Calculated properties

Formula; Symmetry; Case; Functional; Remark; Result; experimental value
rock-salt ScN; Fm-3m, #225; uniaxial [001] strain of +1.5%; PET-MAD-S 1.6 (machine-learned potential); without LO-TO splitting; ω_max(Γ) 373 cm⁻¹; ScN (Fm-3m): highest zone-centre phonon = 340.7 cm⁻¹ (film, spectroscopic ellipsometry)
PtNi3SiGe3; Pm, #6; -; r²SCAN; -; DOS near E_F (about ±0.2 eV) 0.313 states/eV per atom; -
NbMoNi6; P-6m2; -; GGA-PBE; -; DOS near E_F (about ±0.2 eV) 0.723 states/eV per atom; -
Y3Sc2InN6; P2/m; -; r²SCAN; -; "crystal density 5.752 g cm⁻³; avg. NN distance r_NN 2.329 angstrom; lattice constant a 5.811 angstrom; b 3.362 angstrom; c-axis length 8.209 angstrom; lattice angle β of the conventional cell 90.14 deg"; -